First-principles data

ZnAu2SnS4 in #82, (100) surface by r²SCAN+rVV10 (remark: perhaps lowered by a distortion) → surface energy 0.38 J/m²
In7HfGe7BO28 in #1, non-spin-polarized by DFT (r2SCAN) → density 5.88 g/cm³, cohesive energy 5.04 eV/atom
BaSiO3 in P212121 by DFT (r2SCAN) → mean surface energy of the equilibrium shape 0.69 J/m², share of the equilibrium shape on its main form of face 39 %, flatness of the equilibrium shape 1.54, elongation of the equilibrium shape 1.1, sphericity of the equilibrium shape 0.87, formation energy of a 5 nm particle -3.132 eV per atom
Li2Ag4Be3Ge3S12 in #7 by hybrid DFT (HSE06) → volume 19.5 Å³ per atom
Li8Hf7N12 in #12 by DFT (r2SCAN) → energy above competing phases 22 meV/atom
Hg2CdTe2Se in Cmc21 by r²SCAN+rVV10 → density 7.20 g/cm³, energy above competing phases 36 meV/atom, cohesive energy 2.07 eV/atom
Pt3Sn in #187, (0001) surface by DFT (PBEsol) → surface energy 1.25 J/m²
Zn3AsTe2 in #186 by r²SCAN+rVV10 → energy of formation -0.30 eV per atom
Na3Ga3As4O12 in I-43d by G0W0 from r²SCAN (with r²SCAN's spin-orbit coupling added) → calculated least direct gap by G0W0 with spin-orbit coupling 6.94 eV, calculated excess of the least direct gap over the band gap by G0W0 with spin-orbit coupling 0.00 eV
Hf2MnIr in #225 by DFT (r2SCAN) → energy of formation -0.61 eV per atom
NaLa12Sn2VO24 in #148 by hybrid DFT (HSE06) → calculated band gap with spin-orbit coupling 3.30 eV
CsYO2 in #194 by r²SCAN+rVV10 → bulk modulus 90 GPa
strontium tellurate (SrTeO4) in #60 by DFT (r2SCAN) → mean surface energy of the equilibrium shape 0.70 J/m², share of the equilibrium shape on its main form of face 38 %, flatness of the equilibrium shape 1.15, elongation of the equilibrium shape 1.02, sphericity of the equilibrium shape 0.92, formation energy of a 5 nm particle -1.875 eV per atom
W3CoGa2C in #227, (211) surface, non-spin-polarized by DFT (PBEsol) → surface energy 2.47 J/m²
PaVO5 in #57, neutral oxygen vacancy (Vac_O), in the oxygen-rich limit by DFT (PBEsol) → defect formation energy 1.92 eV
zirconium pyroarsenate (ZrAs2O7) in #2 by DFT (r2SCAN) → energy of formation -2.04 eV per atom
Ag3TaO4 in #15 by DFT (r2SCAN) (remark: no self-trapped carrier was found) → electron self-trapping energy 0.00 eV
NaBaScWO6 in F-43m, (100) surface by DFT (r2SCAN) → surface energy 1.10 J/m²
HfOTe in #129 by DFT (r2SCAN) → energy of formation -2.35 eV per atom
BiScO4 in #83 by DFT (r2SCAN) → net moment 0.00 μB per atom
RbDyS2 in #166 by r²SCAN+rVV10 (remark: 4f moments left out) → net moment 0.00 μB per atom
Li2Mg2Mo3O8 in #8 by DFT (PBEsol) → net moment 0.00 μB per atom
CrNb5Se8 in #6 by DFT (r2SCAN) → shear modulus 41 GPa, Young's modulus 102 GPa
Ca2NiO3Br in #129 by r²SCAN+rVV10 → energy of formation -2.31 eV per atom
BiTa3O9 in P21/m by DFT (r2SCAN) → shear modulus 83 GPa, Young's modulus 202 GPa
Zn5S3F4 in #20 by r²SCAN+rVV10 → shear modulus 32 GPa, Young's modulus 86 GPa
Al2TeO6 in P-31m, (11-21) surface by DFT (r2SCAN) → surface energy 1.85 J/m²
ThTe3O8 in Ia-3 by hybrid DFT (HSE06) → calculated least direct gap 5.36 eV, density 5.66 g/cm³, energy above competing phases 46 meV/atom
Ir3Sn7 in #229 by DFT (r2SCAN) → volume 20.9 Å³ per atom [experiment: volume = 20.45 Å³/atom (diffraction)]
CoPt2Zn in #123, neutral cobalt vacancy (V_Co), in the cobalt-rich limit by DFT (r2SCAN) → defect formation energy 1.19 eV
Sc2WAl3 in Cmcm, (101) surface by DFT (r2SCAN) → surface energy 1.84 J/m²
La6Cu7GaO14 in R-3 by r²SCANh → energy of formation -2.33 eV per atom